Calculated properties

Calculations on a sheet of tungsten ditelluride (WTe2) (+3% uniaxial strain along the shortest lattice vector) with SCAN yield a m_h* (harmonic average over directions) of 0.349 mₑ, a ΔE vs. the undeformed cell of 8.045 meV atom⁻¹ and a 2D uniaxial stress σ (positive in tension) of 2.466 N/m.
Calculations on iron mononitride (FeN) in Fm-3m with GGA-PBE (remark: not the ground state; doubtful) yield a bulk modulus of 81 GPa. Measurements on FeN (P63/mmc) find a bulk modulus of 185 GPa (single crystal, single-crystal synchrotron XRD in a diamond anvil cell).